Computed values

monoclinic lanthanum yttrium tantalum oxide La₂Y₃Ta₂O₁₂ (space group C2/m, #12)
functional: LDA
remark: doubtful: it includes the strain energy of another functional's geometry
formation energy per atom: -3.70 eV/atom

trigonal MgP₂O₆ (magnesium metaphosphate) (space group P3̄1m, #162)
functional: PBEsol
formation energy per atom: -2.34 eV/atom

CsRbS2 (space group Imm2)
functional: r²SCAN
formation energy per atom: -1.11 eV/atom

tetragonal intermetallic Ca₂Ag (space group I4/mcm, #140)
functional: PET-OMat-S (machine-learned potential)
formation energy per atom: -0.25 eV/atom

trigonal intermetallic SrScAu₂Ga₂ (space group P3̄m1, #164)
functional: r2SCAN+SOC
formation energy per atom: -0.84 eV/atom

HfZrZn2Cu2Al2 (space group P-4m2)
functional: TM
remark: doubtful: it includes the strain energy of another functional's geometry
formation energy per atom: -0.23 eV/atom

hexagonal cesium sodium telluride CsNaTe (space group P6̄m2, #187)
functional: MS-B86bl
formation energy per atom: -1.00 eV/atom

cubic intermetallic HfRuIrAl (space group F4̄3m, #216)
functional: r2SCAN+rVV10
formation energy per atom: -1.07 eV/atom

trigonal NaGeO₆I (space group P312, #149)
functional: HSE06
formation energy per atom: -1.09 eV/atom

orthorhombic Ta₃Nb₃MoW₂Mn₃ (space group Imm2, #44)
functional: MACE-MPA-0 (machine-learned potential)
formation energy per atom: -0.10 eV/atom

rhombohedral barium strontium tungsten oxide Ba₂SrW₂O₉ (space group R3̄m, #166)
functional: PBEsol
formation energy per atom: -2.76 eV/atom

orthorhombic vanadium tungsten titanium silicide VWTi₂Si₄ (space group Pmm2, #25)
functional: PBEsol
formation energy per atom: -0.42 eV/atom

orthorhombic intermetallic V₂Pt₃Pd (space group Pmm2, #25)
functional: vdW-DF-cx
formation energy per atom: -0.52 eV/atom

hexagonal tungsten titanium carbide W₄TiC₅ (space group P6̄m2, #187)
functional: r²SCAN
formation energy per atom: -0.25 eV/atom

cubic Li₃PTe₄ (space group P4̄3m, #215)
functional: PBEsol
formation energy per atom: -0.40 eV/atom

tetragonal strontium lead oxide Sr₃PbO₄ (space group I4mm, #107)
functional: r2SCAN+rVV10
formation energy per atom: -2.41 eV/atom

In2O3 (space group R3m)
functional: HSE06
remark: doubtful: it includes the strain energy of another functional's geometry
formation energy per atom: -1.57 eV/atom
expt.: In2O3 (Ia-3): formation enthalpy = -221.3 kcal/mol (298 K)

monoclinic sodium silver gold carbide Na₃Ag₂AuC₆ (space group C2/m, #12)
functional: SOGGA11
formation energy per atom: 0.35 eV/atom

orthorhombic ordered Ta₀.₅Nb₁.₅Ru (space group Amm2, #38)
functional: MACE-MPA-0 (machine-learned potential)
formation energy per atom: -0.21 eV/atom

monoclinic niobium tungsten titanium carbide Nb₂WTiC₄ (space group Cm, #8)
functional: PET-OMat-S (machine-learned potential)
formation energy per atom: -0.16 eV/atom

tetragonal intermetallic Al₂Y (space group I4/mmm, #139)
functional: MACE-MPA-0 (machine-learned potential)
formation energy per atom: -0.26 eV/atom
expt.: Al2Y (Fd-3m): formation enthalpy = -160 kJ/mol (give or take 0.026, at 298 K, by high-temperature Calvet calorimetry)

Al5Bi2AsSb2 (space group R3m)
functional: r²SCAN
formation energy per atom: -0.19 eV/atom

orthorhombic ordered Rb₀.₇₅K₀.₂₅I (space group Cmmm, #65)
functional: r²SCAN
formation energy per atom: -1.84 eV/atom

Ba4Ga4Al3Si (space group I-42m)
functional: r²SCAN
formation energy per atom: -0.41 eV/atom